Computed values

## BaAu2SiSe4 (space group I222, orthorhombic)
r²SCAN results
cell parameter a: 6.610 Å
lattice constant b: 8.090 Å
lattice parameter c: 8.332 Å

## Nb5Co (space group Cmmm, orthorhombic)
r²SCAN results
cell parameter a: 4.571 Å
lattice constant b: 13.43 Å
lattice parameter c: 3.248 Å
ρ: 8.722 g/cm³
average nearest-neighbor distance: 2.711 Å
shortest nearest-neighbor distance: 2.690 Å

## Nb3WS8 (space group Cm, monoclinic), Nb-site vanadium (site 2 of 3), 1 in every 9 substituted
rVV10 results
cell parameter a: 5.757 Å
lattice constant b: 3.324 Å
lattice parameter c: 24.48 Å
average nearest-neighbor distance at the 6-coordinate dopant site: 2.428 Å
relative variation of the volume per atom: -0.589 %

## Ba3Mg2Zn (space group P4/mmm), Cd substituting for Zn, 1 in 4
r²SCAN results
cell parameter a: 4.216 Å
lattice parameter c: 13.29 Å
average nearest-neighbor distance at the 8-coordinate dopant site: 3.621 Å
relative variation of the volume per atom: 1.028 %

## NaNCO (space group R3m), P substituting for N, 1 in 8
GGA-PBEsol results
cell parameter a: 3.697 Å
lattice parameter c: 15.21 Å
avg. dopant–NN distance: 1.591 Å
relative variation of the volume per atom: 6.076 %

## barium stannate (space group R-3, rhombohedral)
r²SCAN results
cell parameter a: 5.690 Å
lattice parameter c: 17.31 Å

## Pt3Ge2Si2 (space group P-1), Ga substituting for Ge, 1 in 10
r²SCAN results
cell parameter a: 3.779 Å
lattice constant b: 5.123 Å
lattice parameter c: 6.431 Å
average nearest-neighbor distance at the 5-coordinate dopant site: 2.534 Å
relative variation of the volume per atom: -0.035 %

## Mg4AgGa5 (space group P4/mmm, tetragonal)
r²SCAN results
cell parameter a: 3.012 Å
lattice parameter c: 19.89 Å
ρ: 5.095 g/cm³
average nearest-neighbor distance: 2.902 Å
shortest nearest-neighbor distance: 2.852 Å

## Pt2In3 (space group P-3m1)
r²SCAN results
cell parameter a: 4.562 Å
lattice parameter c: 5.581 Å
experimental value: a = 4.53, c = 5.51 Å (D5_13)

## WPdNi6 (space group P4/mmm, tetragonal), Pd-site In (In(Pd)), 1 in every 4 substituted
GGA-PBEsol results
cell parameter a: 3.600 Å
lattice parameter c: 7.169 Å
average nearest-neighbor distance at the 12-coordinate dopant site: 2.596 Å
relative variation of the volume per atom: 1.001 %

## alpha-tungsten trioxide (space group P4/ncc, tetragonal)
GGA-PBEsol results
cell parameter a: 5.337 Å
lattice parameter c: 7.828 Å
experimental value: a = 5.288, c = 7.863 Å (diffraction)

## CrAl4, slab cut parallel to the (101) plane, film thickness ca. 12 Å, Miller indices {215} referred to the underlying tetragonal lattice
GGA-PBEsol results
cell parameter a: 4.866 Å
lattice constant b: 4.866 Å
average nearest-neighbor distance: 2.604 Å
vertical distance between the top and bottom atoms: 11.55 Å

## Ba3La4O9 (space group R3, rhombohedral), La-site Sc (Sc(La)) (site 4 of 4), 1 in every 8 substituted
HSE06 results
cell parameter a: 6.268 Å
lattice parameter c: 26.67 Å
average nearest-neighbor distance at the 6-coordinate dopant site: 2.163 Å
relative variation of the volume per atom: -3.760 %

## GdNi2O4 (space group I41/a, tetragonal), Ni-site Zn (Zn(Ni)), 1 in every 8 substituted
GGA-PBEsol results
cell parameter a: 5.594 Å
lattice parameter c: 9.566 Å
average nearest-neighbor distance at the 4-coordinate dopant site: 1.981 Å
relative variation of the volume per atom: 1.254 %

## RbCN5O2 (space group P1, triclinic)
HSE06 results
cell parameter a: 5.372 Å
lattice constant b: 6.590 Å
lattice parameter c: 9.018 Å

## boron disulfide (space group P21/c, monoclinic)
r2SCAN+D3(BJ) results
cell parameter a: 6.813 Å
lattice constant b: 10.54 Å
lattice parameter c: 7.710 Å
β angle of the conventional unit cell: 117.6 °